Simulation summary

Al2MoO6 (P42/mnm) by r²SCAN+U → V/N 10 Å3/atom
bismuth tetroxide (P42/mnm) by r²SCAN → V/N 15 Å3/atom; vs experiment: BiO2 (P21/m): volume 23.80 Å³/atom (298 K, diffraction)
Ba2Hf2Ge3O12 (P21) by r²SCAN → V/N 15 Å3/atom
KBaSnNb3O9 (P3m1) by r²SCAN → V/N 13 Å3/atom
LiTiIrSn (F-43m) by r²SCAN+rVV10 → V/N 15 Å3/atom
rutile-type vanadium(II) fluoride by r²SCAN+U → V/N 13 Å3/atom; vs experiment: volume 12.44 Å³/atom (diffraction)
LuAuSi (F-43m) by r²SCAN → V/N 21 Å3/atom; vs experiment: LuAuSi (P-6m2): volume 18.79 Å³/atom (diffraction)
BaN4 (Pnma) by r²SCAN → V/N 16 Å3/atom
Li2MgB2 (R-3m) by r²SCAN+rVV10 → V/N 13 Å3/atom
Li2GeSe3 (Cc) by r²SCAN+rVV10 → V/N 23 Å3/atom
CrVO4 (C2/m) by r²SCAN+U → V/N 11 Å3/atom; vs experiment: CrVO4 (Cmcm): volume 11.38 Å³/atom (diffraction)
Ba7Th(BO3)6 (R-3) by r²SCAN → V/N 16 Å3/atom
Na2CuOsO6 (I4/m) by r²SCAN+U → V/N 11 Å3/atom
Tm2SnS5 (Imm2) by r²SCAN → V/N 25 Å3/atom
Bi (Im-3m), no spin by r²SCAN+rVV10 → V/N 31 Å3/atom; vs experiment: Bi (R-3m): volume 34.99 Å³/atom (4 K, diffraction)
Sc3ZnO (Pm-3m) by r²SCAN → V/N 16 Å3/atom